r2SCAN+D4 run on GaN, (10-10) slab, d_slab = 11.0 Å finished: calculated Eg (direct) = 1.947 eV [measured: bulk GaN (wurtzite, P63mc): band gap = 3.4 eV (at Γ)]
HSE06 run on Ge2Sc2Se5 (P-3m1, #164), 2D form, 1 ML finished: calculated Eg (direct) = 1.336 eV
HSE06 run on KCl, slab model of the (110) surface, around 8 Å in thickness finished: calculated Eg (direct) = 5.265 eV
HSE06@PBE run on Mg2ZnO3 (Immm, #71) finished: calculated Eg (direct) = 5.274 eV
HSE06@PBE run on SnF2 (Fm-3m, #225), (111) slab, d_slab = 16.7 Å finished: calculated Eg (direct) = 4.355 eV
r2SCAN run on ordered AlP0.5As0.5 (Pmn21, #31), (110) slab, d_slab = 6.8 Å finished: calculated Eg (direct) = 2.177 eV
PBEsol+D3 run on wurtzite AlP (P63mc), (10-10) surface, 10.0 Å film finished: calculated Eg (direct) = 1.876 eV [measured: bulk AlP (F-43m): smallest direct gap = 3.6 eV (298 K)]
PBE0@PBE run on SnO (Pmn21) finished: calculated Eg (direct) = 3.212 eV [measured: SnO (P4/nmm): smallest direct gap = 2.27 eV]
HSE06@PBE run on anatase-type ZrO2 (I41/amd, #141), (110) slab, d_slab = 4.2 Å finished: calculated Eg (direct) = 4.738 eV [measured: bulk ZrO2 (monoclinic, P21/c): smallest direct gap = 5.3 eV (electron energy loss spectroscopy)]
LDA run on TiS3 (P21/m, #11) (remark: doubtful: the gap is so narrow that the bands may be crossed or inverted) finished: calculated Eg (direct) = 0.166 eV [measured: band gap = 1.3 eV]
HSE06@PBE run on matlockite-type BiOBr finished: calculated Eg (direct) = 3.302 eV [measured: smallest direct gap = 3.0 eV (293 K, optical absorption)]
HSEsol run on Ga2AlAs2Sb (Imm2), (010) surface, 4.1 Å film finished: calculated Eg (direct) = 1.785 eV